Volume: theory against experiment

TmRu3B2 (P6/mmm): calculated: r²SCAN 12.88 Å³/atom; GGA-PBE 13.09 Å³/atom | expt.: 12.97 Å³/atom (diffraction)
K7TaAs4 (Pmn21): calculated: r2SCAN+rVV10 31.58 Å³/atom; HSEsol 31.69 Å³/atom; r²SCAN 32.45 Å³/atom | expt.: 32.23 Å³/atom (diffraction)
VMo2S4 (C2/m): calculated: GGA-PBE 16.18 Å³/atom; GGA-PBEsol 15.27 Å³/atom; PET-OMat-S (machine-learned potential) 16.13 Å³/atom; r²SCAN 16.53 Å³/atom; SevenNet-l3i5 (machine-learned potential) 16.27 Å³/atom | expt.: 16.03 Å³/atom (diffraction)
Sn3(PO4)F3 (R3): calculated: HSE 18.4 Å³/atom; LDA 14.83 Å³/atom; r²SCAN 17.4 Å³/atom; GGA-PBE 18.83 Å³/atom; GGA-PBEsol 17.15 Å³/atom | expt.: 17.34 Å³/atom (diffraction)
C4H6ClN3Zn (P21/c): calculated: r2SCAN+rVV10 10.88 Å³/atom | expt.: 11.45 Å³/atom (293 K, diffraction)
C22H10Br2F4 (P-1): calculated: r2SCAN+rVV10 11.1 Å³/atom | expt.: 11.58 Å³/atom (150 K, diffraction)
C10H5FN2 (P-1): calculated: LDA 10.07 Å³/atom; rVV10 10.96 Å³/atom; HSE06+D3(BJ) 11.24 Å³/atom; r2SCAN+D3(BJ) 10.97 Å³/atom; r2SCAN+rVV10 10.85 Å³/atom | expt.: 11.77 Å³/atom (293 K, diffraction)
CsSm2CuSe4 (Cmcm): calculated: r2SCAN+rVV10 27.87 Å³/atom; GGA-PBE 28.82 Å³/atom; r²SCAN 28.48 Å³/atom | expt.: 27.88 Å³/atom (diffraction)
MgIn2S4 (Fd-3m): calculated: LDA 21.95 Å³/atom; HSEsol 21.89 Å³/atom; GGA-PBE 23.02 Å³/atom; GGA-PBEsol 22.23 Å³/atom; r²SCAN 22.5 Å³/atom | expt.: 21.80 Å³/atom (diffraction)
C6H4AgNO2 (P21/c): calculated: r2SCAN+rVV10 9.82 Å³/atom | expt.: 10.17 Å³/atom (110 K, diffraction); 10.83 Å³/atom (298 K, diffraction)
CoNbTe2 (P21/c): calculated: r²SCAN 23.89 Å³/atom; r2SCAN+rVV10 22.76 Å³/atom; PBE+D3(BJ) 21.24 Å³/atom | expt.: 22.37 Å³/atom (298 K, diffraction)
Mn(BH4)2 (P-4n2): calculated: r²SCAN 8.28 Å³/atom | expt.: 8.51 Å³/atom (295 K, diffraction)
C20H8NiS12 (P-1): calculated: r2SCAN+rVV10 13.89 Å³/atom | expt.: 14.08 Å³/atom (diffraction)
γ-MnO2 (C2/m): calculated: HSE 9.56 Å³/atom; r2SCAN+U 9.69 Å³/atom; GGA-PBE 9.87 Å³/atom; r²SCAN 9.6 Å³/atom | expt.: 9.73 Å³/atom (diffraction)
BaNd2MnS5 (I4/mcm): calculated: GGA-PBE 23.76 Å³/atom; r²SCAN 23.94 Å³/atom | expt.: 23.64 Å³/atom (diffraction)
KNaSnF6 (Pna21): calculated: r²SCAN 15.86 Å³/atom | expt.: 15.98 Å³/atom (diffraction)